Relaxed structures from a DFT study of Li on Dy's site in Dy2O3 (Ia-3)

They can include metastable forms and reference structures, such as a clean host or a free molecule. Learned potentials proposed many of the starting structures, and made any amorphous part.

A periodic cell (Dy31LiO48, charge +4), relaxed in r2SCAN with forces of up to 0.46 eV/Å left:
80
Lattice="0 0 -10.5989 0 10.5989 0 10.5989 0 0" pbc="T T T"
Dy 0.011 0.012 -10.59
Dy 7.937 7.618 -10.59
Dy 2.615 8.293 -10.597
O 3.827 1.421 -9.663
O 6.727 3.908 -9.545
O 1.475 6.683 -9.534
O 9.096 9.241 -9.534
O 4.232 9.088 -9.285
O 9.536 1.512 -9.225
O 1.017 3.856 -9.249
O 6.313 6.829 -9.215
O 6.672 1.042 -9.09
O 3.898 4.264 -9.09
O 9.188 6.345 -9.093
O 1.335 9.572 -9.113
Li 2.961 10.528 -8.735
Dy 5.268 2.632 -8.373
Dy 10.597 7.958 -8.273
Dy 2.298 5.314 -7.957
Dy 7.54 5.315 -7.967
Dy 8.3 0.014 -7.939
Dy 10.45 2.824 -7.686
Dy 5.288 8.018 -7.685
O 3.06 0.169 -6.765
O 9.152 4.294 -6.816
O 3.889 6.499 -6.805
O 6.643 9.583 -6.754
O 6.214 3.719 -6.651
O 1.013 6.747 -6.659
O 4.061 1.31 -6.645
O 9.541 9.109 -6.635
O 9.256 1.401 -6.361
O 1.453 3.771 -6.406
O 6.753 6.675 -6.371
O 3.656 9.538 -6.288
Dy 7.93 3.001 -5.294
Dy 5.27 5.345 -5.315
Dy 10.567 5.288 -5.284
Dy 2.55 7.601 -5.27
Dy 7.927 8.235 -5.308
Dy 5.447 0.021 -5.151
Dy 10.477 10.523 -5.164
Dy 2.666 2.4 -5.142
O 9.1 6.652 -4.256
O 1.462 9.24 -4.263
O 6.857 1.377 -4.224
O 3.779 3.961 -4.234
O 1.042 1.508 -3.998
O 9.523 3.799 -3.937
O 4.213 6.84 -3.948
O 6.355 9.099 -3.91
O 3.97 1.101 -3.782
O 6.652 4.284 -3.839
O 1.36 6.35 -3.832
O 9.207 9.534 -3.779
Dy 10.584 7.926 -2.96
Dy 5.326 2.7 -2.929
Dy 2.975 5.337 -2.627
Dy 8.259 5.303 -2.641
Dy 2.324 10.591 -2.647
Dy 7.626 10.592 -2.573
Dy 10.575 2.668 -2.32
Dy 5.28 7.95 -2.298
O 9.236 1.056 -1.49
O 1.349 4.27 -1.521
O 6.65 6.345 -1.481
O 3.92 9.562 -1.516
O 6.365 1.499 -1.368
O 4.234 3.84 -1.371
O 9.523 6.808 -1.374
O 1.03 9.126 -1.393
O 1.487 1.386 -1.082
O 9.09 3.933 -1.048
O 3.78 6.692 -1.044
O 6.788 9.221 -1.032
Dy 5.282 0.003 0
Dy 7.939 2.324 -0.001
Dy 2.627 3.006 -0.017
Dy 5.257 5.323 0.001
Dy 10.577 5.332 -0.014

A periodic cell (Dy31LiO48, charge -1, atomic moments summing to 0.8 μB), relaxed in r2SCAN with forces of up to 0.13 eV/Å left:
80
Lattice="0 0 -10.5989 0 10.5989 0 10.5989 0 0" pbc="T T T"
Dy 5.278 -0.001 -10.563
Dy 7.954 2.295 -10.597
Dy 2.661 2.983 -10.594
Dy 0.003 5.293 -10.596
Dy 5.295 5.306 -10.591
Dy 7.952 7.61 -10.597
Dy 2.643 8.306 -10.571
Dy 0.036 10.596 -10.573
O 3.873 1.424 -9.639
O 6.801 3.926 -9.56
O 1.501 6.656 -9.559
O 9.109 9.225 -9.554
O 4.371 8.953 -9.318
O 9.566 1.495 -9.224
O 1.049 3.8 -9.226
O 6.362 6.787 -9.22
O 6.696 1.032 -9.104
O 3.926 4.268 -9.105
O 9.232 6.338 -9.105
O 1.367 9.523 -9.121
Dy 5.284 2.617 -8.319
Dy 0.027 7.96 -8.292
Li 2.574 0 -7.962
Dy 2.31 5.296 -7.949
Dy 7.613 5.296 -7.946
Dy 8.305 10.597 -7.948
Dy 0.026 2.631 -7.603
Dy 5.282 7.975 -7.575
O 1.371 1.067 -6.775
O 9.236 4.256 -6.794
O 3.926 6.322 -6.791
O 6.699 9.558 -6.793
O 6.362 3.808 -6.675
O 1.049 6.792 -6.669
O 9.566 9.096 -6.672
O 4.379 1.646 -6.57
O 9.11 1.368 -6.343
O 1.502 3.936 -6.336
O 6.802 6.666 -6.335
O 3.881 9.165 -6.248
Dy 2.644 2.285 -5.324
Dy 7.951 2.981 -5.301
Dy 0.006 5.298 -5.299
Dy 5.295 5.287 -5.302
Dy 2.662 7.607 -5.301
Dy 7.954 8.297 -5.295
Dy 0.039 10.595 -5.325
Dy 5.282 10.596 -5.333
O 9.103 6.667 -4.252
O 6.81 1.376 -4.242
O 3.802 3.923 -4.25
O 1.499 9.216 -4.247
O 1.038 1.485 -3.917
O 9.555 3.8 -3.926
O 4.263 6.784 -3.92
O 6.351 9.101 -3.925
O 3.923 1.034 -3.798
O 6.674 4.247 -3.8
O 1.369 6.338 -3.794
O 9.232 9.551 -3.806
Dy 5.297 2.632 -2.994
Dy 0.001 7.954 -2.993
Dy 2.998 5.295 -2.649
Dy 8.292 5.298 -2.649
Dy 2.308 10.596 -2.649
Dy 7.611 10.593 -2.646
Dy 0.004 2.639 -2.304
Dy 5.298 7.959 -2.302
O 9.232 1.041 -1.49
O 1.369 4.254 -1.501
O 6.673 6.342 -1.494
O 3.923 9.556 -1.499
O 6.354 1.492 -1.372
O 4.262 3.806 -1.374
O 9.556 6.791 -1.37
O 1.039 9.107 -1.381
O 1.499 1.375 -1.051
O 6.809 9.216 -1.053
O 9.101 3.924 -1.047
O 3.801 6.669 -1.047

A periodic cell (Dy31LiO48, charge +1, atomic moments summing to 0.9 μB), relaxed in r2SCAN with forces of up to 0.92 eV/Å left:
80
Lattice="0 0 -10.5989 0 10.5989 0 10.5989 0 0" pbc="T T T"
Dy 5.271 0.007 -10.555
Dy 5.314 5.295 -10.587
Dy 7.945 7.622 -10.589
O 3.886 1.448 -9.681
O 6.773 3.922 -9.559
O 1.475 6.807 -9.496
O 9.229 9.23 -9.53
O 9.523 1.536 -9.267
O 1.034 3.857 -9.257
O 6.339 6.81 -9.228
O 4.185 9.098 -9.225
O 6.69 1.03 -9.088
O 3.909 4.283 -9.112
O 9.215 6.325 -9.072
O 1.121 10.144 -8.476
Dy 5.241 2.602 -8.302
Dy 10.513 7.841 -8.199
Dy 8.311 0.001 -7.947
Dy 2.31 5.302 -7.949
Dy 7.548 5.297 -7.95
Li 3.481 10.565 -7.915
Dy 10.512 2.759 -7.699
Dy 5.244 7.99 -7.597
O 1.124 0.451 -7.427
O 9.215 4.275 -6.823
O 3.911 6.318 -6.784
O 6.689 9.566 -6.809
O 4.184 1.499 -6.668
O 6.338 3.789 -6.669
O 1.034 6.745 -6.639
O 9.523 9.062 -6.629
O 9.232 1.369 -6.365
O 1.476 3.792 -6.405
O 6.776 6.675 -6.34
O 3.877 9.164 -6.237
Dy 2.764 2.361 -5.252
Dy 7.944 2.977 -5.31
Dy 0.011 5.278 -5.269
Dy 5.315 5.305 -5.309
Dy 2.68 7.614 -5.29
Dy 7.911 8.264 -5.289
Dy 5.273 10.591 -5.34
Dy 10.54 10.495 -5.208
O 6.825 1.374 -4.266
O 3.812 3.928 -4.254
O 9.13 6.668 -4.244
O 1.485 9.21 -4.199
O 1.067 1.48 -4.05
O 9.546 3.794 -3.944
O 4.269 6.779 -3.914
O 6.354 9.113 -3.923
O 3.951 1.066 -3.774
O 6.692 4.25 -3.813
O 1.369 6.327 -3.779
O 9.236 9.539 -3.772
Dy 5.337 2.647 -2.971
Dy 0.017 7.923 -2.945
Dy 2.343 0.002 -2.647
Dy 7.579 -0.001 -2.649
Dy 3.011 5.3 -2.65
Dy 8.29 5.3 -2.65
Dy 0.017 2.678 -2.354
Dy 5.338 7.953 -2.326
O 9.235 1.061 -1.527
O 1.366 4.277 -1.522
O 6.691 6.348 -1.486
O 3.95 9.533 -1.523
O 6.356 1.486 -1.378
O 4.27 3.826 -1.386
O 9.545 6.806 -1.355
O 1.069 9.118 -1.247
O 1.481 1.391 -1.097
O 9.129 3.931 -1.054
O 3.812 6.674 -1.045
O 6.826 9.224 -1.033
Dy 10.538 0.103 -0.09
Dy 7.909 2.334 -0.008
Dy 2.679 2.99 -0.012
Dy 0.009 5.322 -0.029
Dy 2.765 8.24 -0.043

A periodic cell (Dy31LiO48, charge +3, atomic moments summing to 0.9 μB), relaxed in r2SCAN with forces of up to 0.25 eV/Å left:
80
Lattice="0 0 -10.5989 0 10.5989 0 10.5989 0 0" pbc="T T T"
Dy 7.943 2.321 -10.592
Dy 7.941 7.616 -10.596
O 3.823 1.418 -9.647
O 6.731 3.91 -9.547
O 1.47 6.696 -9.534
O 9.131 9.24 -9.535
O 1.02 3.86 -9.254
O 4.186 9.101 -9.272
O 9.553 1.504 -9.228
O 6.297 6.848 -9.216
O 6.676 1.034 -9.093
O 3.902 4.266 -9.094
O 9.18 6.339 -9.091
O 1.352 9.587 -9.084
Li 2.962 10.554 -8.706
Dy 5.271 2.632 -8.381
Dy 10.58 7.923 -8.26
Dy 2.304 5.311 -7.963
Dy 7.529 5.319 -7.97
Dy 8.307 0.015 -7.941
Dy 10.441 2.838 -7.701
Dy 5.284 8.014 -7.665
O 9.144 4.298 -6.814
O 3.884 6.508 -6.801
O 6.641 9.583 -6.757
O 3.049 0.189 -6.743
O 6.21 3.717 -6.651
O 1.012 6.738 -6.654
O 4.06 1.31 -6.649
O 9.545 9.105 -6.637
O 9.274 1.402 -6.366
O 1.453 3.76 -6.414
O 6.748 6.677 -6.367
O 3.655 9.543 -6.297
Dy 7.928 3.003 -5.298
Dy 5.27 5.346 -5.315
Dy 10.564 5.286 -5.275
Dy 2.549 7.591 -5.263
Dy 7.929 8.239 -5.306
Dy 5.449 0.018 -5.152
Dy 10.472 10.516 -5.156
Dy 2.673 2.401 -5.141
O 9.098 6.653 -4.259
O 1.465 9.237 -4.263
O 6.863 1.372 -4.233
O 3.779 3.968 -4.241
O 1.046 1.5 -4.012
O 9.525 3.793 -3.942
O 4.216 6.84 -3.942
O 6.351 9.096 -3.907
O 3.974 1.101 -3.785
O 6.656 4.282 -3.843
O 1.36 6.346 -3.829
O 9.203 9.534 -3.772
Dy 10.582 7.923 -2.96
Dy 5.329 2.701 -2.939
Dy 2.326 0.001 -2.645
Dy 2.978 5.333 -2.627
Dy 8.264 5.299 -2.642
Dy 7.617 10.59 -2.572
Dy 10.583 2.67 -2.321
Dy 5.283 7.945 -2.29
O 9.234 1.047 -1.484
O 1.347 4.279 -1.526
O 6.654 6.34 -1.474
O 3.919 9.555 -1.511
O 6.364 1.507 -1.371
O 4.239 3.836 -1.377
O 9.525 6.807 -1.372
O 1.032 9.126 -1.388
O 1.485 1.389 -1.095
O 9.094 3.925 -1.048
O 3.783 6.685 -1.039
O 6.784 9.225 -1.021
Dy 0.015 0.033 -0.021
Dy 5.275 0.026 -0.008
Dy 2.624 3.003 -0.026
Dy 5.261 5.315 -0.001
Dy 10.575 5.324 -0.018
Dy 2.608 8.276 -0.036

A periodic cell (Dy31LiO48, charge -2), relaxed in r2SCAN with forces of up to 0.14 eV/Å left:
80
Lattice="0 0 -10.5989 0 10.5989 0 10.5989 0 0" pbc="T T T"
Li 0.06 10.262 -10.454
O 3.81 1.357 -9.561
O 6.803 3.903 -9.577
O 1.51 6.636 -9.572
O 9.084 9.163 -9.522
O 9.46 1.577 -9.162
O 1.06 3.788 -9.235
O 6.358 6.777 -9.242
O 4.286 9.086 -9.239
O 6.663 1.003 -9.129
O 3.955 4.248 -9.103
O 9.23 6.301 -9.12
O 1.415 9.466 -9.071
Dy 5.317 2.618 -8.321
Dy 0.007 7.961 -8.326
Dy 2.312 5.279 -7.968
Dy 7.621 5.266 -7.978
Dy 2.974 10.566 -7.992
Dy 8.336 10.589 -8.021
Dy 10.591 2.615 -7.638
Dy 5.316 7.939 -7.627
O 1.381 1.024 -6.816
O 9.233 4.238 -6.801
O 3.944 6.323 -6.814
O 6.684 9.536 -6.818
O 4.265 1.485 -6.69
O 6.356 3.776 -6.684
O 1.057 6.772 -6.685
O 9.568 9.082 -6.678
O 1.519 3.916 -6.35
O 6.808 6.644 -6.364
O 3.811 9.204 -6.367
O 9.115 1.354 -6.324
Dy 2.647 2.275 -5.317
Dy 7.972 2.969 -5.299
Dy 0.012 5.279 -5.311
Dy 5.312 5.279 -5.316
Dy 2.651 7.589 -5.322
Dy 7.963 8.277 -5.321
Dy 0.006 10.577 -5.313
Dy 5.302 10.578 -5.329
O 6.785 1.357 -4.284
O 3.805 3.91 -4.275
O 9.102 6.641 -4.28
O 1.494 9.197 -4.304
O 1.036 1.472 -3.972
O 6.338 9.071 -3.962
O 9.572 3.792 -3.938
O 4.267 6.778 -3.948
O 3.929 1.015 -3.835
O 6.676 4.233 -3.812
O 1.387 6.325 -3.824
O 9.231 9.514 -3.824
Dy 5.288 2.618 -3.009
Dy 0.021 7.949 -2.987
Dy 7.613 0.004 -2.66
Dy 3.002 5.292 -2.653
Dy 8.312 5.276 -2.654
Dy 2.288 10.571 -2.619
Dy 0.027 2.578 -2.294
Dy 5.31 7.937 -2.316
O 9.136 1.151 -1.653
O 1.391 4.291 -1.496
O 6.678 6.322 -1.521
O 3.949 9.537 -1.516
O 6.296 1.463 -1.397
O 4.273 3.8 -1.393
O 9.557 6.777 -1.39
O 1.119 9.01 -1.429
O 1.637 1.452 -1.185
O 3.821 6.657 -1.057
O 6.8 9.204 -1.064
O 9.12 3.932 -1.042
Dy 8.015 2.255 -0.037
Dy 2.647 2.968 -0.032
Dy 0.011 5.277 -0.012
Dy 5.317 5.28 -0.017
Dy 7.982 7.61 -0.004
Dy 2.619 8.292 -0.01
Dy 5.301 10.579 -0.019

A periodic cell (Dy31LiO48, charge -2), relaxed in r2SCAN with forces of up to 0.14 eV/Å left:
80
Lattice="0 0 -10.5989 0 10.5989 0 10.5989 0 0" pbc="T T T"
O 3.812 1.366 -9.569
O 6.788 3.921 -9.586
O 1.499 6.654 -9.583
O 9.041 9.165 -9.504
O 1.059 3.809 -9.238
O 6.345 6.786 -9.245
O 4.283 9.099 -9.247
O 6.65 1.021 -9.136
O 9.422 1.638 -9.143
O 3.941 4.26 -9.112
O 9.225 6.309 -9.127
O 1.427 9.481 -9.078
Dy 5.306 2.635 -8.326
Dy 10.594 7.994 -8.344
Dy 8.33 0.017 -8.03
Dy 2.306 5.3 -7.974
Dy 7.611 5.28 -7.985
Dy 2.969 10.58 -7.995
Dy 10.577 2.636 -7.63
Dy 5.315 7.958 -7.632
O 1.377 1.046 -6.816
O 9.225 4.264 -6.799
O 3.939 6.344 -6.818
O 6.68 9.559 -6.82
O 4.261 1.503 -6.691
O 6.35 3.793 -6.689
O 1.048 6.795 -6.694
O 9.571 9.105 -6.682
O 6.804 6.662 -6.368
O 3.807 9.22 -6.367
O 9.115 1.375 -6.312
O 1.513 3.943 -6.348
Dy 2.644 2.298 -5.322
Dy 7.966 2.989 -5.301
Dy 0.004 5.304 -5.314
Dy 5.304 5.294 -5.322
Dy 2.642 7.607 -5.328
Dy 7.96 8.3 -5.33
Dy 0 10.597 -5.32
Dy 5.302 10.597 -5.331
O 6.782 1.375 -4.283
O 3.802 3.928 -4.277
O 9.097 6.668 -4.278
O 1.49 9.217 -4.297
O 1.038 1.493 -3.968
O 4.258 6.793 -3.954
O 6.332 9.085 -3.967
O 9.566 3.813 -3.942
O 3.924 1.036 -3.836
O 6.67 4.252 -3.818
O 1.377 6.349 -3.821
O 9.222 9.544 -3.829
Dy 5.287 2.634 -3.012
Dy 0.013 7.971 -2.99
Dy 7.617 0.016 -2.66
Dy 2.993 5.306 -2.66
Dy 8.306 5.295 -2.661
Dy 2.287 10.591 -2.629
Dy 0.014 2.593 -2.296
Dy 5.303 7.949 -2.326
O 9.143 1.15 -1.635
O 1.383 4.291 -1.502
O 6.667 6.333 -1.528
O 3.94 9.548 -1.521
O 6.293 1.477 -1.404
O 4.258 3.809 -1.397
O 9.555 6.793 -1.392
O 1.091 9.058 -1.418
O 1.594 1.433 -1.156
O 9.111 3.948 -1.052
O 3.809 6.671 -1.067
O 6.793 9.216 -1.076
Li 0.19 10.333 -0.09
Dy 7.998 2.278 -0.04
Dy 2.631 2.979 -0.036
Dy 0.002 5.293 -0.015
Dy 5.303 5.295 -0.023
Dy 7.973 7.624 -0.007
Dy 2.616 8.308 -0.015
Dy 5.299 10.594 -0.026

A periodic cell (Dy31LiO48, charge +3, atomic moments summing to 0.9 μB), relaxed in r2SCAN with forces of up to 0.34 eV/Å left:
80
Lattice="0 0 -10.5989 0 10.5989 0 10.5989 0 0" pbc="T T T"
Dy 7.91 7.569 -10.571
O 0.662 9.393 -10.383
O 1.6 6.66 -9.552
O 3.809 1.38 -9.542
O 6.829 3.919 -9.543
O 9.444 1.505 -9.192
O 1.074 3.809 -9.241
O 6.337 6.789 -9.218
O 4.11 9.095 -9.184
O 6.585 1.083 -9.138
O 3.956 4.27 -9.11
O 9.293 6.293 -9.117
O 8.903 9.006 -8.525
Dy 0.109 7.693 -8.376
Dy 5.305 2.708 -8.294
Dy 3.133 0.11 -7.861
Dy 2.382 5.242 -7.929
Dy 7.629 5.268 -7.93
Dy 8.108 0.314 -7.823
Dy 0.013 2.637 -7.67
Dy 5.292 7.936 -7.589
O 9.361 9.036 -7.082
O 1.366 0.931 -6.896
O 9.255 4.243 -6.795
O 3.921 6.356 -6.757
O 4.278 1.494 -6.652
O 6.377 3.787 -6.658
O 1.036 6.833 -6.66
O 6.609 9.592 -6.733
O 1.521 3.901 -6.361
O 6.78 6.665 -6.356
O 3.787 9.243 -6.297
O 9.171 1.4 -6.239
Dy 0.081 0.075 -5.258
Dy 2.689 2.351 -5.293
Dy 0.025 5.254 -5.303
Dy 5.314 5.293 -5.297
Dy 7.85 8.279 -5.315
Dy 7.976 3.018 -5.247
Dy 2.678 7.616 -5.24
Dy 5.295 10.582 -5.208
O 6.804 1.371 -4.253
O 3.825 3.922 -4.27
O 9.119 6.692 -4.275
O 1.49 9.224 -4.08
O 1.068 1.506 -3.984
O 9.229 9.531 -3.994
O 9.578 3.842 -3.915
O 4.288 6.791 -3.907
O 6.373 9.079 -3.891
O 3.911 1.074 -3.764
O 6.692 4.286 -3.769
O 1.374 6.346 -3.799
Dy 10.519 7.899 -3.085
Dy 5.334 2.656 -2.979
Dy 3.014 5.265 -2.666
Dy 7.676 0.018 -2.639
Dy 2.356 0.098 -2.617
Dy 8.318 5.296 -2.647
Dy 0.015 2.639 -2.315
Dy 5.359 7.918 -2.316
O 9.222 1.114 -1.559
O 1.403 4.258 -1.512
O 3.901 9.486 -1.504
O 6.331 1.448 -1.395
O 4.277 3.79 -1.379
O 6.759 6.377 -1.429
O 9.607 6.866 -1.344
O 1.506 1.387 -1.079
O 3.901 6.621 -1.068
O 0.943 9.03 -1.08
O 9.126 3.954 -1.047
O 6.874 9.243 -0.951
Li 10.491 0.667 -0.109
Dy 0.038 5.23 -0.054
Dy 5.294 0.037 -0.029
Dy 7.972 2.295 -0.042
Dy 2.652 2.964 -0.022
Dy 5.359 5.231 -0.007
Dy 2.855 8.13 -0.04

A periodic cell (Dy31LiO48, charge +3, atomic moments summing to 0.9 μB), relaxed in r2SCAN with forces of up to 0.30 eV/Å left:
80
Lattice="0 0 -10.5989 0 10.5989 0 10.5989 0 0" pbc="T T T"
Dy 5.291 0.015 -10.587
Dy 10.593 5.307 -10.577
Dy 2.855 8.102 -10.583
O 0.914 9.488 -10.359
O 9.312 10.022 -9.557
O 3.83 1.387 -9.529
O 6.848 3.901 -9.548
O 1.515 6.719 -9.461
O 9.616 0.847 -9.367
O 0.952 3.752 -9.209
O 6.304 6.806 -9.233
O 4.142 9.107 -9.159
O 6.706 1.049 -9.084
O 3.924 4.267 -9.088
O 9.199 6.599 -9.042
Dy 5.335 2.686 -8.29
Dy 0.024 7.94 -8.246
Dy 3.124 0.102 -7.857
Dy 2.321 5.28 -7.92
Dy 7.603 5.313 -7.93
Dy 8.147 0.045 -7.698
Dy 5.251 7.898 -7.562
Dy 0.06 2.639 -7.54
O 1.366 0.923 -6.863
O 9.243 4.248 -6.839
O 4.28 1.47 -6.659
O 6.356 3.815 -6.661
O 3.881 6.328 -6.74
O 1.008 6.833 -6.671
O 9.509 9.101 -6.707
O 6.599 9.503 -6.732
O 1.458 3.86 -6.359
O 9.13 1.401 -6.327
O 6.77 6.654 -6.332
O 3.764 9.229 -6.297
Dy 2.667 2.304 -5.271
Dy 7.941 3.01 -5.268
Dy 5.293 5.284 -5.276
Dy 10.582 5.288 -5.295
Dy 7.926 8.243 -5.272
Dy 2.639 7.606 -5.234
Dy 0.022 10.566 -5.238
Dy 5.285 10.554 -5.207
O 6.797 1.358 -4.261
O 3.794 3.902 -4.253
O 9.121 6.668 -4.217
O 1.476 9.202 -4.08
O 1.054 1.495 -3.974
O 9.551 3.834 -3.929
O 4.248 6.786 -3.903
O 6.363 9.081 -3.895
O 3.921 1.045 -3.771
O 6.673 4.26 -3.766
O 1.351 6.322 -3.799
O 9.23 9.509 -3.812
Dy 5.306 2.65 -2.976
Dy 10.536 7.882 -2.994
Dy 7.66 0.012 -2.648
Dy 2.351 0.074 -2.609
Dy 2.986 5.261 -2.648
Dy 8.305 5.265 -2.622
Dy 0.025 2.679 -2.323
Dy 5.323 7.929 -2.327
O 9.208 1.169 -1.606
O 3.915 9.492 -1.459
O 4.242 3.768 -1.365
O 1.361 4.338 -1.426
O 6.722 6.365 -1.45
O 6.34 1.492 -1.345
O 9.553 6.83 -1.318
O 1.529 1.437 -1.139
O 3.876 6.596 -1.058
O 1.049 9.042 -1.105
O 9.11 3.944 -0.975
O 6.818 9.255 -0.991
Li 10.586 0.46 -0.434
Dy 7.954 2.224 -0.066
Dy 7.86 7.596 -0.059
Dy 2.619 2.971 0
Dy 5.334 5.213 0

A periodic cell (Dy63LiO96, charge +3, atomic moments summing to 0.9 μB), relaxed in r2SCAN with forces of up to 0.11 eV/Å left:
160
Lattice="-10.5989 -10.5989 0 -10.5989 0 -10.5989 0 -10.5989 -10.5989" pbc="T T T"
Li -10.669 -10.654 -20.421
O -12.143 -11.972 -20.026
O -14.855 -14.399 -19.826
O -17.305 -16.958 -19.723
Dy -13.601 -15.894 -18.551
Dy -12.944 -10.557 -18.479
Dy -15.908 -13.252 -18.2
Dy -10.599 -7.975 -18.199
O -17.286 -14.851 -17.384
O -14.547 -11.648 -17.369
O -9.229 -9.58 -17.389
O -16.95 -19.714 -17.289
O -14.87 -17.397 -17.288
O -11.65 -12.11 -17.267
O -19.689 -17.288 -16.946
O -14.413 -14.532 -16.941
O -12.083 -9.228 -16.89
Dy -13.27 -18.204 -15.931
Dy -15.908 -15.909 -15.896
Dy -10.62 -15.855 -15.941
Dy -18.541 -13.603 -15.889
Dy -13.275 -12.917 -15.876
Dy -10.588 -10.603 -15.868
Dy -7.935 -8.305 -15.885
Dy -10.58 -5.351 -15.915
O -14.383 -19.844 -14.866
O -12.104 -14.518 -14.853
O -17.382 -17.293 -14.842
O -9.098 -11.983 -14.838
O -14.413 -9.225 -14.841
O -11.664 -17.35 -14.582
O -16.959 -14.418 -14.516
O -14.886 -12.095 -14.511
O -9.543 -9.11 -14.517
O -11.64 -6.792 -14.512
O -14.528 -16.958 -14.418
O -19.833 -14.878 -14.404
O -9.233 -14.88 -14.402
O -11.98 -11.655 -14.396
O -6.65 -9.564 -14.396
Dy -15.867 -18.565 -13.58
Dy -10.595 -13.255 -13.58
Dy -12.943 -15.872 -13.265
Dy -3.011 -10.663 -13.305
Dy -18.199 -15.933 -13.241
Dy -13.599 -10.604 -13.244
Dy -8.277 -10.607 -13.236
Dy -12.904 -5.323 -13.237
Dy -10.58 -18.365 -13.038
Dy -15.936 -13.263 -12.898
Dy -5.298 -13.258 -12.896
Dy -10.592 -7.961 -12.9
O -11.701 -20.222 -12.161
O -9.197 -16.995 -12.088
O -14.545 -14.84 -12.111
O -6.644 -11.642 -12.085
O -11.982 -9.552 -12.092
O -9.222 -6.353 -12.084
O -11.662 -14.416 -11.968
O -9.544 -12.104 -11.965
O -17.478 -11.684 -12.039
O -14.866 -9.107 -11.968
O -4.083 -9.115 -11.981
O -6.323 -6.831 -11.966
O -11.55 -3.718 -11.953
O -12.085 -17.314 -11.705
O -17.385 -14.558 -11.62
O -6.782 -14.529 -11.643
O -14.471 -11.971 -11.645
O -3.772 -11.974 -11.643
O -9.104 -9.236 -11.639
O -12.096 -6.652 -11.633
Dy -10.618 -15.885 -10.587
Dy -13.268 -13.584 -10.596
Dy -7.94 -12.904 -10.592
Dy -15.899 -10.573 -10.601
Dy -10.598 -10.605 -10.602
Dy -5.279 -10.594 -10.588
Dy -13.247 -8.289 -10.597
Dy -7.94 -7.626 -10.596
Dy -15.885 -5.295 -10.604
Dy -10.573 -5.32 -10.585
Dy -5.277 -5.331 -10.602
Dy -13.249 -2.987 -10.591
Dy -7.933 -18.159 -10.515
Dy -2.604 -8.282 -10.517
Dy -18.4 -12.966 -10.416
O -9.111 -14.533 -9.562
O -12.107 -11.975 -9.552
O -17.447 -9.239 -9.592
O -6.776 -9.232 -9.558
O -14.416 -6.675 -9.552
O -3.762 -6.692 -9.548
O -9.082 -3.956 -9.543
O -9.572 -17.388 -9.217
O -14.854 -14.423 -9.222
O -16.881 -12.106 -9.198
O -6.324 -12.082 -9.223
O -11.657 -9.103 -9.224
O -1.077 -9.129 -9.164
O -9.542 -6.802 -9.224
O -9.185 -1.119 -9.16
O -11.974 -14.859 -9.112
O -9.224 -11.648 -9.101
O -14.552 -9.564 -9.11
O -3.932 -9.549 -9.085
O -6.653 -6.351 -9.102
O -11.963 -4.221 -9.105
Dy -10.598 -13.246 -8.296
Dy -15.9 -7.954 -8.29
Dy -5.296 -7.948 -8.277
Dy -10.553 -2.648 -8.287
Dy -12.906 -10.596 -7.957
Dy -7.606 -10.6 -7.957
Dy -8.307 -15.88 -7.936
Dy -18.235 -10.606 -7.944
Dy -8.263 -5.318 -7.945
Dy -2.977 -5.309 -7.939
Dy -10.601 -7.948 -7.617
Dy -5.27 -2.671 -7.578
O -14.511 -11.649 -6.786
O -9.222 -9.55 -6.787
O -1.363 -6.361 -6.792
O -11.978 -6.344 -6.825
O -6.658 -4.261 -6.783
O -9.562 -14.403 -6.66
O -11.623 -12.082 -6.665
O -6.343 -9.097 -6.67
O -4.245 -6.796 -6.658
O -9.535 -3.783 -6.681
O -6.794 -1.379 -6.351
O -6.824 -11.964 -6.32
O -12.08 -9.232 -6.331
O -9.11 -6.654 -6.347
O -3.78 -3.933 -6.332
Dy -13.256 -12.896 -5.335
Dy -15.91 -10.595 -5.314
Dy -10.602 -10.578 -5.32
Dy -5.292 -10.598 -5.31
Dy -7.932 -8.244 -5.344
Dy -2.643 -7.61 -5.282
Dy -5.286 -5.3 -5.293
Dy -7.935 -2.988 -5.286
O -1.482 -3.928 -4.263
O -6.777 -6.667 -4.247
O -9.1 -11.989 -4.085
O -9.519 -9.063 -3.936
O -6.332 -3.802 -3.916
O -4.24 -1.491 -3.918
O -11.964 -11.651 -3.815
O -6.669 -9.539 -3.8
O -3.911 -6.333 -3.778
Dy -10.696 -13.352 -3.11
Dy -5.277 -7.925 -2.983
Dy -8.226 -10.519 -2.768
Dy -7.591 -5.292 -2.653
O -3.895 -4.253 -1.481
O -6.358 -6.814 -1.353
O -10.485 -10.35 -1.182
O -9.369 -9.383 -1.051
